[PW91] PbHgTe2 in #160, 2D sheet, 3 layers (remark: doubtful): IP = 4.93 eV
[r2SCAN] low quartz (silicon(IV) oxide), (0001) facet, 12.7 Å film: IP = 8.71 eV; vs observed: SiO2 (amorphous): ionisation energy = 9.4 eV
[r2SCAN] Li9Bi2Sb(001) surface in #71, 7.0 Å film: IP = 4.23 eV
[PBE+D3(BJ)] rock-salt rubidium fluoride(001) surface in #225, 23.0 Å film: IP = 5.68 eV
[LDA] In3PAsSb(010) surface in #8, 4.4 Å film: IP = 5.24 eV
[revPBE] 3C-gallium monophosphide(110) surface, 5.8 Å film: IP = 5.23 eV; vs observed: ionisation energy = 6.01 eV ((110) face)
[revPBE] Cd3S2Se in P3m1, (11-20) surface, 8.5 Å film: IP = 5.78 eV
[r2SCAN] Mo4S6TeSe, 2D sheet (remark: doubtful): IP = 5.97 eV
[HSE06@PBE] B3 magnesium selenide(110) surface, 4.2 Å film: IP = 7.07 eV
[revPBE] GaAs, (110) film, about 8 Å thick, with P for the outermost As: IP = 4.89 eV
[r2SCAN] demicheleite-(I) (bismuth thioiodide), (010) facet, 6.2 Å film: IP = 5.80 eV; vs observed: BiSI (Pnma): ionisation energy = 6.1 eV (approximate; BiOI contamination observed on sample surface)
[PBEsol] HfO2 (hafnium(IV) oxide) in #61, (001) facet, 15.1 Å film: IP = 7.24 eV